Simulation summary

film of Sn(100) on MgWO4(−111) | r2SCAN+rVV10 (remark: this method failed a lab check: a work of adhesion's change between two substrates) | work of separation 0.370 J/m² | work of adhesion (at most twice the metal's surface energy) 0.372 J/m² | contact angle 112 degrees
Au(111) [Fm-3m]/Sr3P2O8(0001) [R-3m] interface | r2SCAN+rVV10 | shortest distance across 3.02 Å | interface dipole 1.53 eV
β-quartz GeO2 [P6222] | DFT (r2SCAN) | calculated least direct gap 4.10 eV [experiment: GeO2 (rutile, P42/mnm): band gap = 4.68 eV]
orthorhombic InGa2N3 [Cmc21] | r2SCAN+rVV10, without spin-orbit coupling, averaged at 300 K, over all directions | mean hole mass 1.50 mₑ
Ti3Se4(10-10) [P63/m]/Ga2AsP(100) [P-4m2] [zincblende (110)] interface | r2SCAN+rVV10 | shortest distance across 2.42 Å | interface dipole -0.957 eV
Pd(111) [Fm-3m]/CaGa4O7(100) [C2/c] stack | r2SCAN+rVV10 with HSE06 band edges (remark: this method failed a lab check: a barrier's change between two metals on one substrate) | electron barrier 2.03 eV | hole barrier 2.45 eV
Al0.7B0.3O0.6N0.6 on top of GaN | dielectric-dependent PBE0 (remark: a learned potential made the glass) | calculated insulator gap 5.44 eV
cubic ScIr3B [Pm-3m] | DFT-PBEsol | volume 13.8 Å³ per atom [experiment: volume = 12.79 Å³/atom (diffraction)]